Calculated properties

[PBEsol] SrPbTe2 (R-3m, No. 166) (remark: doubtful): in-plane (⊥ c) lattice thermal conductivity at room temperature = 1.939 W/(m·K)
[PBEsol] AgAl3As2Te2 (P-4m2, No. 115) (remark: doubtful: two programs disagree under PBEsol): in-plane (⊥ c) lattice thermal conductivity at room temperature = 4.545 W/(m·K)
[r²SCAN] wurtzite gallium arsenide, -1.5% (11-20) biaxial strain: in-plane (⊥ c) lattice thermal conductivity at room temperature = 40.92 W/(m·K) [experiment: unstrained GaAs (F-43m): thermal conductivity = 0.46 W/(cm K), or 46 W/(m K) (high resistivity)]
[PBEsol] SnGeSi4 (I-4m2, No. 119), [110], [001] shear strain component = +3.6% (remark: doubtful: the differences between the cells may be largely numerical noise or rounding): in-plane (⊥ c) lattice thermal conductivity at room temperature = 36.22 W/(m·K)
[r²SCAN] PbGe7 (R3, No. 146) (remark: doubtful; metallic, and in good metals electrons carry most of the heat; the lattice part leaves out scattering by electrons, so may be too high): in-plane (⊥ c) lattice thermal conductivity at room temperature = 3.171 W/(m·K)
[PBEsol] rhombohedral LaAlO3 (R-3c), +2.4% biaxial strain in the (10-10) plane (remark: doubtful: a label or description may not fit the structure that was computed): in-plane (⊥ c) lattice thermal conductivity at room temperature = 7.556 W/(m·K), κ_L,c(300 K) = 7.538 W/(m·K) [experiment: unstrained LaAlO3 (R-3c): thermal conductivity = 11.5 W/(m K) (295 K, dc heated bar)]
[r²SCAN] KCdP (P63/mmc) (remark: doubtful): in-plane (⊥ c) lattice thermal conductivity at room temperature = 3.867 W/(m·K)
[PBEsol] NaTaO3 (R3c) (remark: doubtful): in-plane (⊥ c) lattice thermal conductivity at room temperature = 3.373 W/(m·K)
[r²SCAN] Sc2ZnO4 (R3m, No. 160), under an applied pressure of 12 GPa (remark: doubtful): in-plane (⊥ c) lattice thermal conductivity at room temperature = 7.813 W/(m·K)
[PBEsol] ScAuO2 (R-3m, No. 166) (remark: doubtful: two programs disagree under PBEsol): in-plane (⊥ c) lattice thermal conductivity at room temperature = 9.674 W/(m·K), κ_L,c(300 K) = 12.44 W/(m·K)
[r²SCAN] anatase (titanium dioxide), +1.6% axial strain in the [001] direction (remark: doubtful: two programs disagree under PBEsol): in-plane (⊥ c) lattice thermal conductivity at room temperature = 11.39 W/(m·K) [experiment: TiO2 (I41/amd): thermal conductivity = 13.9 W/(m K) (film, 345 nm, in the basal plane, 295 K, beam-offset time-domain thermoreflectance)]
[PBEsol] MgGa2SnAs4 (I-42m, No. 121) (remark: doubtful): in-plane (⊥ c) lattice thermal conductivity at room temperature = 11.48 W/(m·K)